First-principles data

| Compound | Symmetry | Functional | Calculated energy gap [eV] | measured |
|---|---|---|---|---|
| BAsO3 | Cc, No. 9 | HSE | 6.07 | - |
| H3AsO3 (arsenic trihydroxide) | R-3, No. 148 | HSE | 5.42 | - |
| Na3Ba3Bi2Sb | P-62m, No. 189 | HSE | 1.17 | - |
| RbKBr2 | Fm-3m, No. 225 | HSE | 5.34 | - |
| KNH2 (potassamide) | P2_1/m, No. 11 | HSE06+D3 | 3.78 | - |
| ZnIBr | I2_12_12_1, No. 24 | HSE | 4.23 | - |
| SrCd2As2 | P-3m1, No. 164 | HSE | 0.93 | - |
| Na5H5B6O14 | P-1 | r²SCAN | 5.10 | - |
| Tl2CdSe2 | Ibam, No. 72 | HSE | 1.40 | - |
| TlICl | I4/mmm, No. 139 | HSE | 2.44 | - |
| Li11Si6As5Te22 | C2, No. 5 | r²SCAN+rVV10 | 0.58 | - |
| Pb4CdTe5 | R-3m | r²SCAN+rVV10 | 0.67 | - |
| ottemannite (Sn2S3) | Pnma | HSE | 1.44 | band gap = 1.15 eV (powder, optical measurement) |
| Rb4CdSb2 | R-3m, No. 166 | HSE | 1.31 | - |
| Li3P (trilithium phosphide) | P6_3/mmc, No. 194 | DFT-LDA | 0.51 | - |
| Li4Mg2AlSi | R-3m, No. 166 | r²SCAN | 0.00 | - |
| K2ZnMo2O8·2H2O | P-1, No. 2 | HSE | 5.65 | - |
| MgBeF4 | Cmcm, No. 63 | r²SCAN+rVV10 | 8.19 | - |
| CuSiB6 | Cmce, No. 64 | HSE | 1.53 | - |
| montroydite (mercury monoxide) | - | DD-r²SCANH with spin-orbit coupling | 2.80 | band gap = 1.9 eV (montroydite) |
| AuAlCl4 | P-42c, No. 112 | HSE06+D3 | 3.71 | - |
| GaGe2Te3 | P3m1, No. 156 | r²SCAN+rVV10 | 0.00 | - |
| Tl4SnSe3 | I4/mcm, No. 140 | HSE | 0.00 | - |
| wurtzite boron monophosphide | - | PBE0 | 2.36 | BP (F-43m): band gap = 2.0 eV (300 K) |
| Au3ScCl6 | R-3, No. 148 | DD-r²SCANH with spin-orbit coupling | 3.17 | - |
| PbReO4I | P3m1, No. 156 | HSE | 2.73 | - |
| LaAlGeSe4 | Ama2, No. 40 | HSE | 2.25 | - |
| AgHgGaSe3 | C2, No. 5 | HSE | 1.41 | - |
| Lu2AgCuTe4 | P-4, No. 81 | HSE | 1.41 | - |
| Cu2Th5As2O8 | I4/mmm, No. 139 | HSE | 0.38 | - |
| KOCN (potassium isocyanate) | R3m, No. 160 | r²SCAN | 4.87 | - |
| MnRhZn2 | Fm-3m, No. 225 | r²SCAN | 0.00 | - |